First-principles data

| Formula | Symmetry | Case | Theory | Remark | Result | expt. |
|---|---|---|---|---|---|---|
| O3-sodium cobalt oxide | R3̄m | +1% axial strain in the [11̄00] direction | DFT-PBEsol | doubtful | hole effective mass (harmonic mean over directions) 4.385 mₑ | - |
| tetragonal Pt₄CoNi | P4/nmm | +4.5% shear deformation between [110] and [001] | DFT-PBEsol | - | magnetic moment per atom 0.67 μ_B/atom | - |
| BaSr2Sc4O9 | R-3m | - | MACE-MPA-0 (machine-learned potential) | - | Hill-averaged shear modulus G_H 50.96 GPa; Hill Young's modulus E_H 133.9 GPa; stiffness matrix element C11 221.6 GPa; stiffness matrix element C12 76.53 GPa; stiffness matrix element C13 48.88 GPa; stiffness matrix element C33 288.7 GPa | - |
| tetragonal MnNi₅Ga₄ | P4/mmm | under 10 GPa pressure | PBEsol+SOC | - | magnetic moment per atom 0.41 μ_B/atom | - |
| orthorhombic NiSiP₂ | Ima2 | - | DFT-PBEsol | - | near-Fermi-level density of states (DOS, window half-width ≈ 0.4 eV) 0.470 states/eV per atom | - |
| trigonal AgAuNiSn | P3m1 | - | r2SCAN-L | - | cell volume per atom 18.1 Å3/atom | - |
| rhombohedral AgVF₆ | R3̄ | - | PET-MAD-S 1.6+D3(BJ) (machine-learned potential) | - | formation enthalpy -2.55 eV/atom | - |
| trigonal CdNi₂Br₆ | P3̄1m | - | rVV10 | - | stiffness matrix element C44 4.68 GPa; largest atomic spin magnetic moment 1.414 μB; Poisson's ratio (Hill) 0.315 | - |
| triclinic Pd₂CoNiSb₈ | P1̄ | under biaxial strain of +1.5% in the (001) plane, other dimensions fixed | DFT-r2SCAN | - | average distance from each atom to its closest neighbor 2.592 angstrom; min. Sb–1NN distance 2.535 angstrom; maximum distance from Sb to its first-shell neighbors 2.869 angstrom | - |
| cubic ScPtAuAl | F4̄3m | - | DFT-r2SCAN | - | crystallographic density D_x 11.48 g/cm^3; average distance from each atom to its closest neighbor 2.793 angstrom; lattice parameter a 6.451 angstrom; ⟨d⟩ from the Au site to its 8 NNs 2.793 angstrom | - |
| In2SbAs | P-6m2 | - | AM05 | - | near-Fermi-level density of states (DOS, window half-width ≈ 0.4 eV) 0.456 states/eV per atom | - |
| KNaUCl6 | Cm | - | DFT-PBEsol | doubtful | calculated band gap 0.00 eV | - |
| rhombohedral GeSi₁₂C | R3m | under biaxial strain of +1.5% in the (0001) plane, other dimensions fixed | MACE-MPA-0 (machine-learned potential) | - | strain energy E_s 5.605 meV/atom; mean in-plane stress σ_∥ (positive = tensile) 3.011 GPa | - |
| tetragonal YGeTaO₆ | P4₂nm | - | OFR2 | - | formation enthalpy -2.70 eV/atom | - |
| tetragonal SrSb₄O₆Br₂ | I4/mmm | under biaxial strain of +1.5% in the (001) plane, other dimensions fixed | HISS+SOC | - | calculated band gap 1.30 eV | - |
| monoclinic C₂₆H₁₂F₂N₂O₄ | P2₁/c | under 0.5 GPa pressure | HISS | - | calculated band gap 2.67 eV | - |
| monoclinic ordered Hf₂IrAs₀.₇₅P₀.₂₅ | Cm | - | r2SCAN+rVV10 | - | near-Fermi-level density of states (DOS, window half-width ≈ 0.4 eV) 0.507 states/eV per atom | - |
| cubic Pb₂CrWO₆ | Fm3̄m | +1.6% axial strain in the [110] direction | DFT-PBEsol | - | cell volume per atom 12.1 Å3/atom | - |
| hexagonal RuGe | P6₃/mmc | initially wurtzite | HSEsol | - | calculated band gap 0.00 eV | RuGe (B20 cubic, P213): band gap = 0.15 eV (ceramic, electrical resistivity) |
| NaAu5Zn | I-4m2 | on the lattice of SrAu5Zn | vdW-DF-cx | - | calculated band gap 0.00 eV | - |
| orthorhombic FeCo₃ | Pmmn | under 7.5 GPa pressure | DFT-PBEsol | - | magnetic moment per atom 0.95 μ_B/atom | - |
| monoclinic TiGeO₄ | C2/m | ordering with C2/m symmetry, 75% of pairs unlike | DFT-r2SCAN | - | calculated band gap 3.32 eV | - |
| rhombohedral Mo₃Pt₂Cu₃ | R32 | - | SCAN | doubtful: it includes the strain energy of another functional's geometry | formation enthalpy 0.07 eV/atom | - |
| monoclinic TiNi₃Si₂ | C2/m | using the ZrNi₃Si₂ cell parameters | HISS | - | calculated band gap 0.00 eV | - |
| orthorhombic CaPbSn₂Te₄ | Imma | ordering with Imma symmetry, 62% of pairs unlike | DFT-PBEsol | doubtful: the gap is so narrow that the bands may be inverted | hole effective mass (harmonic mean over directions) 0.041 mₑ | - |
| rhombohedral Fe₅Co₂Pd | R3m | - | DFT-r2SCAN | - | near-Fermi-level density of states (DOS, window half-width ≈ 0.2 eV) 0.626 states/eV per atom; DOS spin polarization near E_F -58.62 %; largest atomic spin magnetic moment 3.094 μB | - |
| hexagonal SrAgBi | P6̄m2 | - | DFT-HSE06 | - | bulk modulus 39 GPa | - |
| HfZr4MoSi4 | P4/m | on the lattice of HfTi4MoSi4 | DFT-PBEsol | - | calculated band gap 0.00 eV | - |
| B1 yttrium mononitride | - | (110) plane strained biaxially by +0.8% | revM06 | - | calculated band gap 2.72 eV | unstrained YN (Fm-3m): band gap = 1.5 eV |
| orthorhombic V₃SnC | Cmcm | - | PET-OMAD-S (machine-learned potential) | - | Hill-averaged shear modulus G_H 68.97 GPa; Hill Young's modulus E_H 180.0 GPa; Poisson's ratio (Hill) 0.305; polycrystalline longitudinal sound velocity 5.888 km s⁻¹; polycrystalline transverse sound velocity 3.120 km s⁻¹; Debye temperature derived from elastic moduli 438.3 K | - |
| TiVN2 | R-3m | -1.5% biaxial strain in the (0001) plane | PET-OMat-S (machine-learned potential) | - | strain energy E_s 6.259 meV/atom; mean in-plane stress σ_∥ (positive = tensile) -7.252 GPa | - |
| orthorhombic ordered Si₀.₇₅Ge₀.₂₅C | Amm2 | under 6 GPa pressure | HSE06+BSE | - | RI at 589 nm (incl. excitons) 2.708 | - |